{"compound": "GeSiO₄", "space_group": "Cm, monoclinic", "system": "(100) plane strained biaxially by -3%", "method": "HSE06@PBE", "theoretical smallest valence-to-conduction band gap at the same k-point [eV]": 6.316}
{"compound": "4H-SiC", "space_group": "P6₃mc, hexagonal", "method": "revPBE", "theoretical smallest valence-to-conduction band gap at the same k-point [eV]": 3.340, "experimental value": "SiC (cubic, F-43m): smallest direct gap 6.0 eV (300 K)"}
{"compound": "MgZn2O3", "space_group": "Cm", "method": "PBE+D4", "theoretical smallest valence-to-conduction band gap at the same k-point [eV]": 1.508, "experimental value": "MgZn2O3 (alloy, P63mc): band gap 3.99 eV (film, optical transmission)"}
{"compound": "Ge4N4OS", "space_group": "Cm", "system": "-2% uniaxial strain along [010]", "method": "HSE06@PBE", "theoretical smallest valence-to-conduction band gap at the same k-point [eV]": 4.223}
{"compound": "NaRb₃H₄", "space_group": "Pmmm, orthorhombic", "method": "HSE06@PBE", "theoretical smallest valence-to-conduction band gap at the same k-point [eV]": 3.339}
{"compound": "BiSBr", "system": "sheet, +1.5% biaxial strain in its plane", "method": "HSEsol", "theoretical smallest valence-to-conduction band gap at the same k-point [eV]": 2.265}
{"compound": "RbAgBi₂O₄", "space_group": "C2, monoclinic", "method": "HSE06@PBE", "theoretical smallest valence-to-conduction band gap at the same k-point [eV]": 3.275}
{"compound": "Sc₂Ga₂Al₃N₇", "space_group": "Cm, monoclinic", "system": "(001) plane strained biaxially by -3.6%", "method": "DFT-HSE06", "theoretical smallest valence-to-conduction band gap at the same k-point [eV]": 3.723}
{"compound": "ZrSiC2", "space_group": "P3m1", "system": "+1% uniaxial strain along [1-100]", "method": "HSE06@PBE", "theoretical smallest valence-to-conduction band gap at the same k-point [eV]": 1.433}
{"compound": "TiO2-II", "space_group": "Pbcn", "method": "DFT-PBEsol", "theoretical smallest valence-to-conduction band gap at the same k-point [eV]": 2.727, "experimental value": "TiO2 (anatase, I41/amd): smallest direct gap 3.5 eV"}
{"compound": "ZnTe", "method": "GW (G0W0 from PBEsol)", "theoretical smallest valence-to-conduction band gap at the same k-point [eV]": 2.216, "experimental value": "band gap 2.26 eV (cubic, 300 K)"}
{"compound": "hexagonal YAlO₃", "space_group": "P6₃/mmc, hexagonal", "method": "DFT-PBE", "theoretical smallest valence-to-conduction band gap at the same k-point [eV]": 3.893}